Simulation summary

* Ir2RhPt (space group I4/mmm, No. 139): SevenNet-l3i5 (machine-learned potential) c44 127.7 GPa, νH 0.353, polycrystalline longitudinal sound velocity 4.729 km/s, polycrystalline transverse sound velocity 2.254 km/s, elastic-constant Debye temperature TD 307.7 K
* elemental silver (Ag): DFT-LDA c44 59.06 GPa, νH 0.372, polycrystalline longitudinal sound velocity 4.130 km/s, polycrystalline transverse sound velocity 1.862 km/s, elastic-constant Debye temperature TD 247.9 K [lab value: C44 46.5 GPa (single crystal, 300 K), Poisson's ratio 0.37 (fcc, annealed), longitudinal speed of sound 3640 m/s, transverse speed of sound 1610 m/s (298 K), Debye temperature 225 K (fcc)]
* Na3VSe4 (space group I-43m, No. 217): DFT (PBEsol) c44 0.85 GPa, νH 0.426
* YCuAs2 (space group P4/nmm, No. 129): PET-OMAD-S (machine-learned potential) c44 28.91 GPa, νH 0.306, polycrystalline longitudinal sound velocity 4.649 km/s, polycrystalline transverse sound velocity 2.457 km/s, elastic-constant Debye temperature TD 311.4 K [lab value: Debye temperature 265 K (polycrystal, calorimetric, heat-pulse calorimetry)]
* chalcopyrite CuGaTe2 (space group I-42d): DFT (PBEsol) c44 35.46 GPa, max. Γ phonon freq. (computed cell) 205.2 1/cm, νH 0.296, polycrystalline longitudinal sound velocity 3.902 km/s, polycrystalline transverse sound velocity 2.102 km/s, elastic-constant Debye temperature TD 233.4 K [lab value: longitudinal speed of sound 3.98 km/s (roughly, by ultrasonic pulses), transverse speed of sound 2.115 km/s (polycrystal, ultrasonic pulse-echo), Debye temperature 226.2 K (extrapolated to 0 K)]
* Li2AgSn (space group F-43m, No. 216): DFT (PBEsol) c44 50.32 GPa, νH 0.287
* CaZn2O3 (space group I4/mmm): rigid-ion Morse (force field) c44 20.28 GPa, νH 0.344, polycrystalline longitudinal sound velocity 6.090 km/s, polycrystalline transverse sound velocity 2.970 km/s, elastic-constant Debye temperature TD 447.1 K
* HgZn2S2Te (space group P3m1, No. 156): PET-OMAD-S (machine-learned potential) c44 18.41 GPa, νH 0.341, polycrystalline longitudinal sound velocity 3.802 km/s, polycrystalline transverse sound velocity 1.866 km/s, elastic-constant Debye temperature TD 216.1 K
* MgGeO2 (space group R-3m, No. 166): SevenNet-0 (machine-learned potential) c44 23.41 GPa, νH 0.361, polycrystalline longitudinal sound velocity 6.309 km/s, polycrystalline transverse sound velocity 2.941 km/s, elastic-constant Debye temperature TD 441.8 K
* potassium arsenide (K3As) (space group P6_3/mmc, No. 194): DFT (PBEsol) c44 5.26 GPa, νH 0.292, polycrystalline longitudinal sound velocity 3.266 km/s, polycrystalline transverse sound velocity 1.769 km/s, elastic-constant Debye temperature TD 177.0 K
* GaAl2AsSb2 (space group I-4m2): PET-OMAD-S+D3(BJ) (machine-learned potential) c44 40.14 GPa, νH 0.283, Vickers hardness (empirical model) 4.556 GPa, polycrystalline longitudinal sound velocity 4.594 km/s, polycrystalline transverse sound velocity 2.526 km/s, elastic-constant Debye temperature TD 283.4 K
* hexagonal close-packed zinc: PET-OMAD-S (machine-learned potential) c44 23.06 GPa, νH 0.345, polycrystalline longitudinal sound velocity 3.913 km/s, polycrystalline transverse sound velocity 1.903 km/s, elastic-constant Debye temperature TD 263.2 K [lab value: C44 39.6 GPa (hexagonal, single crystal, 298 K), Poisson's ratio 0.24 (hcp, 298 K), longitudinal speed of sound 4.21 km/s (polycrystal, 295 K), transverse speed of sound 2.41 km/s (polycrystal, 293 K), Debye temperature 327 K (hcp, approximate)]
* barium metal (Ba) (space group Fm-3m, No. 225): DFT (PBE) c44 9.76 GPa
* LuRu2Sn (space group Fm-3m): DFT (PBEsol) c44 82.05 GPa, νH 0.312, polycrystalline longitudinal sound velocity 4.758 km/s, polycrystalline transverse sound velocity 2.486 km/s, elastic-constant Debye temperature TD 323.0 K
* BeHgS2 (space group P-4m2): PET-MAD-S 1.6 (machine-learned potential) c44 40.54 GPa, νH 0.310, polycrystalline longitudinal sound velocity 4.526 km/s, polycrystalline transverse sound velocity 2.376 km/s, elastic-constant Debye temperature TD 293.9 K
* Heusler ScPd2In (space group Fm-3m): DFT (PBEsol) c44 69.81 GPa, νH 0.360, polycrystalline longitudinal sound velocity 4.620 km/s, polycrystalline transverse sound velocity 2.162 km/s, elastic-constant Debye temperature TD 281.5 K
* theta-Al2Cu (space group I4/mcm, No. 140): PET-OMAD-S (machine-learned potential) c44 29.26 GPa, νH 0.344, polycrystalline longitudinal sound velocity 5.744 km/s, polycrystalline transverse sound velocity 2.802 km/s, elastic-constant Debye temperature TD 384.7 K [lab value: Poisson's ratio 0.34, Debye temperature 402 K (single crystal, from elastic constants, pulse-echo-overlap elastic constants at 4.2 K)]
* YScAlN3 (space group P3m1, No. 156): PET-OMat-S+D3(BJ) (machine-learned potential) c44 124.0 GPa, νH 0.249, polycrystalline longitudinal sound velocity 8.478 km/s, polycrystalline transverse sound velocity 4.898 km/s, elastic-constant Debye temperature TD 722.8 K
* CsCl-type CuSc: DFT (PBEsol) c44 53.88 GPa, νH 0.306, polycrystalline longitudinal sound velocity 5.420 km/s, polycrystalline transverse sound velocity 2.866 km/s, elastic-constant Debye temperature TD 375.3 K
* BaCd (space group Pm-3m): DFT (PBEsol) c44 20.25 GPa, νH 0.230, polycrystalline longitudinal sound velocity 2.802 km/s, polycrystalline transverse sound velocity 1.659 km/s, elastic-constant Debye temperature TD 166.2 K
* Pb2SnS2Se (space group I4/mmm, No. 139): DFT-LDA c44 19.71 GPa, νH 0.266, polycrystalline longitudinal sound velocity 3.813 km/s, polycrystalline transverse sound velocity 2.153 km/s, elastic-constant Debye temperature TD 244.6 K
* HfVB2 (space group P4/mmm): SevenNet-0 (machine-learned potential) c44 51.00 GPa, νH 0.299, polycrystalline longitudinal sound velocity 6.290 km/s, polycrystalline transverse sound velocity 3.367 km/s, elastic-constant Debye temperature TD 485.1 K
* AuGa2 (space group Fm-3m, No. 225): DFT (PBEsol) c44 26.04 GPa, direction-averaged ωp 7.641 eV, directionally averaged resistivity–mean free path product 10.23 10⁻¹⁶ Ω m², νH 0.399, polycrystalline longitudinal sound velocity 3.356 km/s, polycrystalline transverse sound velocity 1.374 km/s
* rock salt yttrium monosulfide, under 1 GPa pressure: DFT (PBEsol) c44 25.17 GPa, νH 0.297, polycrystalline longitudinal sound velocity 5.947 km/s, polycrystalline transverse sound velocity 3.196 km/s, elastic-constant Debye temperature TD 390.6 K [lab value: YS (Fm-3m): transverse speed of sound 3.18 km/s (from the elastic constants, on a single crystal); YS (Fm-3m) at ambient pressure: C44 30 GPa, longitudinal speed of sound 5.794 km/s (single crystal, isotropic average of ultrasonic single-crystal elastic constants); YS (NaCl structure, Fm-3m) at ambient pressure: Debye temperature 387 K (from elastic constants, from measured elastic constants); YS (NaCl type, Fm-3m) at ambient pressure: Poisson's ratio 0.284 (polycrystal)]